First-principles data

| Crystal | Symmetry | Case | experimental value | Functional | Remark | Result |
|---|---|---|---|---|---|---|
| V3SiC | Cmcm | - | - | r2SCAN+D3(BJ)-ATM | - | DOS near E_F (about ±0.4 eV) 0.576 states/eV per atom |
| Cs2WClBr5 | I4mm | neutral W interstitial, 36-atom cell | - | r2SCAN+SOC | - | DOS near E_F (about ±0.4 eV) 0.602 states/eV per atom |
| BaSr2V2O8 | R3m | - | - | r2SCAN | doubtful: the cell and its end members may not have kept one structure | formation energy referenced to the R-3m phases of Ba3V2O8 and Sr3V2O8 17.66 meV per atom |
| Y2Zn6Ge3 | P-62m | (10-10)-oriented surface, 6.5 Å film | - | PBEsol | - | γ_surf 1.14 J/m^2 |
| Cs3Ag3AsP | R3m | - | - | HSE06 | - | calculated bandgap energy 2.12 eV |
| CaMgScIn | F-43m | substitutional Ag on the Mg site, 1 in 8 | - | r2SCAN | - | substitution energy E_sub -0.53 eV |
| chalcopyrite CdSiP2 | - | - | band gap = 2.2 eV | DD-PBE0 | - | calculated widest DOS gap near the Fermi level E_F 1.890 eV; calculated energy gap between occupied and unoccupied states 1.890 eV |
| Ca6RhPt | P-31c | - | - | r2SCAN | - | DOS near E_F (about ±0.4 eV) 0.536 states/eV per atom |
| Mg6InAl | P4/mmm | substitutional Sn on the Mg site (next to 4 In and 8 Mg), 1 in 24 | - | HSE06 | - | substitution energy E_sub 0.02 eV |
| Nb14WRh | Cmmm | neutral W-on-Nb antisite (site 4 of 6), 32-atom cell | - | r2SCAN+SOC | - | DOS near E_F (about ±0.4 eV) 1.009 states/eV per atom |
| B2 ZrCo | - | (110)-oriented surface, 13.3 Å film | - | r2SCAN | not the ground state | γ_surf 1.99 J/m^2 |
| Hf2Ti2Al3 | Cmmm | neutral Hf on the Ti site, 28-atom cell | - | HSE06 | - | DOS near E_F (about ±0.4 eV) 0.389 states/eV per atom |